First-principles data

Task: estimate the PET-OMat-S+D3(BJ) (machine-learned potential) result for wurtzite InAs (biaxially strained by -2% in the (0001) plane).
Answer: volume per atom 27.8 Å^3/atom
Experiment gives unstrained InAs (F-43m) a volume of 27.79 Å³/atom (diffraction).

Task: estimate the DFT (LDA) result for tetragonal WS₃ (tungsten sulfide) (P4/nmm).
Answer: volume per atom 27.1 Å^3/atom

Q: What does PBE+rVV10L give for AgCuAl (I4mm) (at 16 GPa)?
A: The volume per atom is 13.1 Å^3/atom.

Q: What does PW91 give for orthorhombic ZrGeO₄ (Cmmm) (under an applied pressure of 3 GPa)?
A: The volume per atom is 11.3 Å^3/atom.
Experimentally, ZrGeO4 (I41/a) at ambient pressure has a volume of 10.41 Å³/atom (diffraction).

Q: What does MACE-MPA-0 (machine-learned potential) give for LaFeO3 (R-3c)?
A: The volume per atom is 12.6 Å^3/atom.
Experimentally, LaFeO3 (Pnma) has a volume of 12.11 Å³/atom (diffraction).

Task: estimate the SevenNet-0 (machine-learned potential) result for rhombohedral Fe₂RuNi intermetallic (R3̄m).
Answer: volume per atom 11.7 Å^3/atom

Q: What does PET-OMat-S (machine-learned potential) give for TiS (P63/mmc)?
A: The volume per atom is 14.8 Å^3/atom.
As measured, it has a volume of 15.18 Å³/atom (diffraction).

Task: estimate the CHGNet 0.3.0 (machine-learned potential) result for rock-salt VN (Fm-3m).
Answer: volume per atom 8.8 Å^3/atom
As measured, it has a volume of 8.82 Å³/atom (293 K, diffraction).

Q: What does DFT (r2SCAN) give for rhombohedral In₂Al₂PSb₃ (R3m)?
A: The volume per atom is 29.8 Å^3/atom.

Q: What does DFT-PBE give for rhombohedral Ba₂NCl (R3̄m)?
A: The volume per atom is 28.5 Å^3/atom.

Q: What does DFT (r2SCAN) give for hexagonal Hf₃CN₂ (P6₃22) (biaxially strained by +1.6% in the (0001) plane)?
A: The volume per atom is 12.2 Å^3/atom.

Q: What does DFT (r2SCAN) give for orthorhombic TaNbO₄ (tantalum niobium oxide) (Pmmm) (under an applied pressure of 9 GPa)?
A: The volume per atom is 11.4 Å^3/atom.

Q: What does WC give for hexagonal HfZr intermetallic (P6̄m2)?
A: The volume per atom is 22.2 Å^3/atom.

Task: estimate the PBE+D3(BJ) result for ZrS2 (P-3m1).
Answer: volume per atom 21.8 Å^3/atom

Q: What does PET-OMat-S (machine-learned potential) give for cubic RbPbF₃ (rubidium lead fluoride) (Pm3̄m) (under an applied pressure of 2 GPa)?
A: The volume per atom is 22.0 Å^3/atom.

Q: What does rev-vdW-DF2 give for monoclinic Al₃B₅N₈ (C2) (biaxially strained by +1.5% in the (100) plane)?
A: The volume per atom is 8.9 Å^3/atom.